DFT results

Calculations on GaIn₂N₃ [P3m1, trigonal] with GGA-PBE yield a computed minimum direct band gap of 0.236 eV.

Calculations on BiSbO4 [Cmmm] (+2.4% uniaxial strain along [001]) with PBE+D3 yield an E(ε) − E(0) of 5.154 meV atom⁻¹ and a σ_uniaxial (tensile > 0) of 4.562 GPa.

With PET-MAD-S 1.6+D3(BJ) (machine-learned potential), we obtain for 21R-SiC [R3m] an average volume per atom of 10.2 A^3/atom. When SiC (P3m1) is measured, the volume is 10.34 Å³/atom (diffraction).

With GGA-PBE, we obtain for LaNiSi [I41md] (-3% biaxial strain in the (001) plane, other dimensions held) a D(E) averaged from about 0.2 eV below to about 0.2 eV above E_F of 0.709 states/eV per atom.